Computed values

Crystal; Symmetry; System; Method; Remark; Result; measured
LaGe; Pnma; -; PBEsol; -; average volume per atom 25.9 Å³ per atom; LaGe (Cmcm): volume = 26.46 Å³/atom (diffraction)
BaBiSe3; Imma; -; HSE06; -; average volume per atom 31.9 Å³ per atom; BaBiSe3 (P212121): volume = 30.14 Å³/atom (diffraction)
MgLaCu2Ge2; P-3m1; -; PBEsol; -; "single-crystal elastic constant C33 135.3 GPa; single-crystal elastic constant C44 52.57 GPa; polarization-averaged intraband plasma energy 4.429 eV; ħω_p,ab 4.345 eV; Drude ħω_p (c-axis component) 4.594 eV; directionally averaged resistivity–mean free path product 15.55 10⁻¹⁶ Ω m²"; -
Cd2Ga2O5; R3m; -; r2SCAN; doubtful; hole conductivity effective mass (directional harmonic mean) 1.231 m0; -
Al5BN6; P31m; -; PBEsol; without LO-TO splitting; highest-frequency Γ mode without LO–TO splitting 815 1/cm; -
SrCuZnGa2; I-4m2; -; r2SCAN; -; average volume per atom 19.5 Å³ per atom; -
LiY2Ag; P4/mmm; -; LDA; -; "DOS within ~0.2 eV of EF 0.894 states/eV per atom; mean carrier speed at the Fermi energy 3.310 10⁵ m/s"; -
SrGaAlTeSe3; Aem2; -; PBEsol; -; bulk modulus K 31 GPa; -
FeNi3S4; P-43m; -; PBEsol; -; bulk modulus K 55 GPa; -
YGaI4; C2/m; -; rVV10; -; lowest q = 0 optical phonon frequency ν_opt (minus sign if imaginary) 34.37 1/cm; -
CoTeI; Pmmn; +2.4% uniaxial strain along [100]; OFR2; -; DOS within ~0.2 eV of EF 0.402 states/eV per atom; -
MgRh2PtB; P4/mmm; -; SCAN; -; average volume per atom 13.6 Å³ per atom; -
Ga2SiS; I-42d; -; PBEsol; -; static k value 15.7; -
Mg2SeTe; I-42d; -; SCAN+rVV10; -; enthalpy of formation -1.19 eV per atom; -
KNaLiVS4; I-4; -; LDA; -; enthalpy of formation -1.17 eV per atom; -
SnSi3Ge6; Cm; -; r2SCAN; -; average volume per atom 23.0 Å³ per atom; -